DFT results

rev-vdW-DF2 predicts that a VHf2C3(110) slab (I4/mmm) (d_slab = 9.0 Å) (remark: doubtful: it includes the strain energy of another functional's geometry) has a surface energy of 1.7 J/m². Experimentally, undoped ZnSnSb2 (I-42d) has a band gap of 0.4 eV. HISS gives substitutional vanadium on the Sn site in chalcopyrite-type zinc tin antimonide (site fraction 1/8) a calculated widest gap near the Fermi level of 0.758 eV, a net spin moment of the cell of 3 μB and a largest spin moment on one atom of 2.460 μB. DFT-PBEsol predicts that a Sn2InLa6(10-10) slab (P-62m) (d_slab = 22.6 Å) has a work function of 2.9 eV. BEEF-vdW gives a nanosheet of SnPbS2 (P21/c) (2-layer) an electron affinity of 3.3 eV. DFT (r2SCAN) predicts that IrZrAs (P31m) has a lattice constant a of 6.604 Å and a lattice constant c of 3.982 Å. SOGGA predicts that Li substituting for Mg in Mg2RuH4 (Cmcm) (1 in 16) (remark: doubtful: it includes the strain energy of another functional's geometry) has a substitution energy of 0.9 eV. DFT-PBEsol gives the (110) surface of CaIn2SnBi2 (Pmc21) (8.6 Å film) a mean distance to the nearest neighbour of 3.069 Å, a distance between the film's outermost nuclei of 8.557 Å and a shortest distance between two atoms of 2.998 Å. r2SCAN+D4 predicts that a neutral N vacancy defect (VN) (site 1 of 4) in AlGa2N2As (Pm) (24-atom supercell, referenced to the pure elements) has a formation energy of 2.5 eV. DFT-PBEsol predicts that a neutral Si vacancy (next to 4 Si, 1 Ti and 3 V) in TiVSi4 (C2/m) (36-atom cell) (remark: doubtful: it relaxed to a cell whose proportions differ from the given one's by over 8%) has a density of states within about 0.4 eV of the Fermi level of 0.395 states/eV per atom. r2SCAN+rVV10 predicts that ordered ReS0.5SeTe0.5 (P-1) has a calculated widest gap near the Fermi level of 0.926 eV and a calculated gap between filled and empty levels of 0.926 eV. DFT (r2SCAN) gives PtY2Te (R3m) a density of states within about 0.2 eV of the Fermi level of 0.294 states/eV per atom and a mean Fermi velocity of 3.551 10⁵ m/s. HSEsol gives Fr2Se (Fm-3m) a calculated smallest direct gap of 2.588 eV. DFT (LDA) predicts that ordered BaZn0.5Cd0.5OS (Cm) (remark: doubtful: it includes the strain energy of another functional's geometry) has a formation energy of -1.9 eV per atom. hybrid DFT (HSE06) predicts that the (100) surface of K2NaSbO4 (I-4) (12.2 Å film) has a calculated smallest direct gap of 4.268 eV. TM predicts that neutral interstitial O (O_i) in CrLa3BeS7 (P63) (24-atom supercell, referenced to the pure elements) (remark: not the ground state; doubtful: it includes the strain energy of another functional's geometry) has a formation energy of -1.3 eV. hybrid DFT (HSE06) predicts that a GdBaO3(10-10) slab (R-3c) (d_slab = 5.3 Å) has a calculated band gap of 1.8 eV. PET-MAD-S 1.6 (machine-learned potential) predicts that ordered Zr0.625Ti0.375Se (Cm) has an elastic Debye temperature of 372.9 K. Experimentally, SrBi2O6 (P-31m) has an optical gap of 2.0 eV (diffuse reflectance). DD-PBE0 gives SrBi2O6 (P-31m) a calculated widest gap near the Fermi level of 3.655 eV and a calculated gap between filled and empty levels of 3.655 eV. hybrid DFT (HSE06) predicts that the (100) surface of Bi2O2Se (C2/c) (4.1 Å film) has a mean distance to the nearest neighbour of 2.243 Å, a distance between the film's outermost nuclei of 2.017 Å and a shortest distance between two atoms of 2.093 Å. DFT-PBEsol gives InHgTlBrCl5 (P1) a hole mass (harmonic mean over directions) of 0.869 m_e, a shear modulus (Hill average) of 5.29 GPa, a Young's modulus (Hill average) of 14.45 GPa, a highest zone-centre vibration of the computed cell of 255.5 cm⁻¹, an energy of mixing from TlHgInCl6 and TlHgInBr6 in the P312 structure of -0.748 meV/atom and a Poisson's ratio (Hill average) of 0.367. r2SCAN+SOC predicts that neutral interstitial H (H_i) in W7V (P4/mmm) (32-atom supercell) has a density of states within about 0.4 eV of the Fermi level of 0.361 states/eV per atom. hybrid DFT (HSE06) predicts that substitutional As on the Te site (AsTe) (site 2 of 4) in Cd7Se3Te4 (P1) (site fraction 1/8) has a calculated widest gap near the Fermi level of 1.044 eV and a calculated gap between filled and empty levels of 0.000 eV. DFT (r2SCAN) predicts that a neutral Ta vacancy defect (Va_Ta) (site 1 of 2) in VTa4HfC4 (R-3m) (40-atom supercell) has a mean outward shift of the defect site's first shell of neighbours of 0.039 Å and a largest shift of a host atom of 0.065 Å. r2SCAN+SOC predicts that substitutional Sc on the Pt site (ScPt) in L12 Pt3Ti (Pm-3m) (site fraction 1/24) has a density of states within about 0.4 eV of the Fermi level of 0.675 states/eV per atom. rMS-RPBEl predicts that a (0001) thin film of PdCo (~8 Å slab cut parallel to {111} of the cubic parent structure, with Pt occupying the outermost Pd sites) has a density of states within about 0.2 eV of the Fermi level of 0.669 states/eV per atom, a spin polarisation near the Fermi level of -48.41 % and a largest spin moment on one atom of 2.043 μB. DFT (r2SCAN) gives Mo substituting for Ti (14-fold site) in Ti3MnRh2 (P4/mmm) (1 in 12) a substitution energy of 1.7 eV. OFR2 predicts that PdIrTi6 (Pm-3) has a density of states within about 0.4 eV of the Fermi level of 1.356 states/eV per atom. DFT-PBEsol gives SnAg2CaS4 (I-42m) (remark: without LO-TO splitting) a highest zone-center phonon of 340 cm⁻¹. As measured, Cu3N (Pm-3m) has a volume of 13.87 Å³/atom (diffraction). DFT-PBEsol predicts that cubic copper nitride has a volume of 13 Å³ per atom. Stillinger-Weber (force field) gives ordered Cd0.6Zn0.4S0.4Te0.6 (Imm2) a bulk modulus of 53 GPa. B3LYP predicts that ordered In0.75Ga0.25Te (Cm) has a calculated band gap of 1.1 eV. hybrid DFT (HSE06) predicts that substitutional W on the Zr site (WZr) in Nb2Zr4C3N3 (C2/m) (site fraction 1/12) (remark: doubtful: it includes the strain energy of another functional's geometry) has a substitution energy of 3.4 eV.